Computed values

formula, space group, case, lab value, method, remark, V/N [Å³/atom]
TaSi2C3, "P3m1, trigonal", under an applied pressure of 6 GPa, -, r²SCAN, -, 11.3
GaVO4 (gallium vanadate), "Cmcm, orthorhombic", -0.75% uniaxial deformation along [100], -, GGA-PBEsol, -, 11.5
HfZrCu2Ga2, P-6m2, P-6m2 order with 75% unlike pairs, -, PET-OMAD-S (machine-learned potential), -, 16.0
C54 TiGe2, Fddd, -0.5% biaxial strain in the (010) plane, unstrained TiGe2 (Fddd): volume 15.97 Å³/atom (diffraction), GGA-PBEsol, -, 15.4
MoRuCo, "P6_3/mmc, hexagonal", +1.5% uniaxial deformation along [1-100], -, r²SCAN, -, 13.1
Fe5Co4Si3, "Imm2, orthorhombic", -, -, HISS, -, 11.3
Au (gold), "I4/mmm, tetragonal", -, "Au (Fm-3m): volume 16.88 Å³/atom (293 K, diffraction)", MS2, -, 17.0
MoRh8, "I4/mmm, tetragonal", -1% equibiaxial strain in (001), -, r²SCAN, -, 13.8
UAl3 (uranium trialuminide), "Pm-3m, cubic", -, volume 19.23 Å³/atom (diffraction), SevenNet-0 (machine-learned potential), not the ground state, 19.3
Ba6MoWO12, "R-3, rhombohedral", +1% equibiaxial strain in (10-10), -, PET-MAD-S 1.6 (machine-learned potential), -, 18.5
WMo3P6Sb2, "Cm, monoclinic", -, -, r²SCAN, -, 16.4
OsGaO4, "P2_1/c, monoclinic", -0.5% equibiaxial strain in (100), -, PET-MAD-S 1.6 (machine-learned potential), -, 10.4
Ag2ZrWO6, "R3, rhombohedral", -, -, CHGNet 0.3.0+D3(BJ) (machine-learned potential), -, 13.8
Hf4Ir, "Ibam, orthorhombic", -, -, GGA-PBEsol, -, 20.6
Zr4NiPd3Sn4, Fmm2, -, -, r2SCAN+rVV10, -, 21.0
LaNiSi, "I4_1md, tetragonal", -, -, r²SCAN, -, 20.4
1T-TaTe2, P-3m1, -, TaTe2 (C2/m): volume 26.32 Å³/atom (diffraction), BEEF-vdW, -, 28.7
Sr4PdCuZn2, P-6m2, -, -, HSE06+D3(BJ), -, 31.6
Ca3Mg2Cu2P4, "P-3m1, trigonal", -, -, GGA-PBEsol, -, 19.2
Nb2Ru3IrCo2, "Pmm2, orthorhombic", under an applied pressure of 5 GPa, -, r²SCAN, -, 13.5
Sb2Se2Te, R3m, -, volume 28.79 Å³/atom (diffraction), rev-vdW-DF2, -, 28.8
C3H3IO2, "Cmce, orthorhombic", -, "volume 13.97 Å³/atom (213 K, diffraction)", r2SCAN+rVV10, -, 13.0
RuB (ruthenium monoboride), "P-6m2, hexagonal", under an applied pressure of 4.5 GPa, -, PET-MAD-S 1.6 (machine-learned potential), -, 9.9
SnSi5, "C222, orthorhombic", -, -, MACE-MPA-0 (machine-learned potential), -, 22.8
MgMn2Rh3, "P4/mmm, tetragonal", -, -, GGA-PBEsol, -, 13.7
RhIn3, "P4_2/mnm, tetragonal", -, -, r²SCAN, -, 22.3
Ba6IrO, "P-31m, trigonal", -, -, HSE, -, 48.5
InGaMgO4, "R3m, rhombohedral", -, -, DFT-LDA, -, 11.5
TiNb2Mo3, "Cmmm, orthorhombic", -0.75% equibiaxial strain in (010), -, r²SCAN, -, 16.3
RbMnSb, "P4/nmm, tetragonal", -, volume 31.60 Å³/atom (diffraction), BEEF-vdW, -, 32.8
Y2S3 (yttrium sulfide), "Ia-3, cubic", -, "Y2S3 (P21/m): volume 23.57 Å³/atom (293 K, diffraction)", GGA-PBEsol, -, 24.8
Ti5Cu7, "P-3m1, trigonal", -, -, GGA-PBEsol, -, 13.6